Computed values

1. GaAuLi2 (F-43m), at 5 GPa: MS2 mean atomic volume 13.5 Å^3/atom [lab value: GaAuLi2 (F-43m) at ambient pressure: volume = 14.81 Å³/atom (diffraction)]
2. Mn3Pt (Pm-3m): LDA magnetization M 0.34 μB per atom
3. RhRuCr6N2 (P4/mmm): SevenNet-l3i5 (machine-learned potential) E_form -0.31 eV per atom
4. GeBi4Te7 (P-3m1), at 1 GPa: LDA (VWN) calculated E_g^dir 0.320 eV [lab value: GeBi4Te7 (P-3m1) at ambient pressure: band gap = 0.21 eV (powder, temperature dependence of resistivity in the intrinsic region)]
5. TiSi7C8 (P3m1), -3% biaxial strain in the (0001) plane: LDA harmonic mean of the directional hole effective masses 0.855 m₀, strain energy per atom 36.23 meV/atom, average of the two in-plane principal stresses (tension taken as positive) -19.19 GPa
6. NiPt2Fe (P4/mmm): revPBE electronic density of states near the Fermi level (within about 0.2 eV) 0.793 states/eV per atom, average v_F 3.733 10⁵ m/s, spin polarisation near the Fermi level -53.57 %, maximum site-projected spin moment 3.183 μB
7. Ni4Au2Fe (R-3m): EAM (force field) Hill shear modulus 40.57 GPa, polycrystalline Young's modulus (Hill) 110.4 GPa, elastic constant C11 195.0 GPa, elastic constant C12 102.8 GPa, elastic constant C13 89.93 GPa, elastic constant C33 228.8 GPa
8. CdSnS2 (Cm), on the lattice of SnZnS2: PBE+D3(BJ) softest optical mode frequency at q = 0 (negative if unstable) 38.31 cm^-1
9. HfO2 (I4_1/amd), on the lattice of TiO2: HSE06 calculated E_g^dir 6.463 eV [lab value: unstrained HfO2 (phase not stated): smallest direct gap = 5.9 eV]
10. brookite TiO2 (Pbca), +1.6% biaxial strain in the (010) plane: GFN1-xTB (tight binding) strain energy per atom 3.655 meV/atom, average of the two in-plane principal stresses (tension taken as positive) 3.715 GPa
11. zinc-blende InAs (F-43m), +1.5% uniaxial strain along [111], other dimensions held: PET-OMat-S+D3(BJ) (machine-learned potential) (remark: without LO-TO splitting) highest optical phonon frequency at Γ 205 cm^-1 [lab value: unstrained InAs (F-43m): highest zone-centre phonon = 215 cm⁻¹ (polycrystal, far-infrared reflectivity)]
12. AuLiF6 (R-3), -1.6% biaxial strain in the (0001) plane: r²SCAN calculated band gap 2.65 eV